| Compound | Symmetry | Case | measured | Theory | Calculated E_g [eV] |
|---|---|---|---|---|---|
| tetragonal Ti12Cu3Ni | I4/mmm | uniaxial strain ε = -1% along [110] | - | DFT-r2SCAN | 0.00 |
| cubic NiZnGe6N6 | Fm-3m | - | - | OFR2 | 0.29 |
| BaRh3Cu2 | P6/mmm | - | - | DFT-HSE06 | 0.00 |
| monoclinic TiTaO4 | P2_1/c | - | - | M06-SX | 2.36 |
| tetragonal TaW2Mo5 | I4/mmm | - | - | DFT-HSE06 | 0.00 |
| monoclinic bismuth dioxide | C2/c | +3% (100) biaxial strain, out-of-plane dimension fixed | unstrained BiO2 (monoclinic, C2/c): optical gap = 2.0 eV (powder, UV-Vis diffuse reflectance) | DFT-HSE06 | 2.21 |
| tetragonal Cr8Al | I4/mmm | +1% [001] uniaxial strain, lateral dimensions fixed | - | BEEF-vdW | 0.00 |
| monoclinic SiSSe | Pm | - | - | HSE06+D3 | 1.86 |
| hexagonal YRh3B2 | P6/mmm | - | - | DFT-HSE06 | 0.00 |
| triclinic C32H16B2Co2O8 | P-1 | +3.6% [100] uniaxial strain, lateral dimensions fixed | - | DSH | 4.38 |
| orthorhombic Ca2LiAuIn4 | Amm2 | fixed Sr2LiAuIn4 cell | - | DFT-HSE06 | 0.00 |
| MgYCu2 | P63/mmc | at 5 GPa | - | DFT-r2SCAN | 0.00 |
| Fe4PtNi | P6/mmm | - | - | PBEsol+DMFT | 0.00 |
| monoclinic Mg2Ni10As3P | C2 | - | - | HSEsol | 0.00 |
| LaCuOS | P4/nmm | - | band gap = 3.14 eV (tetragonal layered LaCuOS-type, powder, optical absorption edge) | rev-vdW-DF2 | 1.79 |
| rhombohedral Al6BP7 | R3m | - | - | DFT-HSE06 | 1.91 |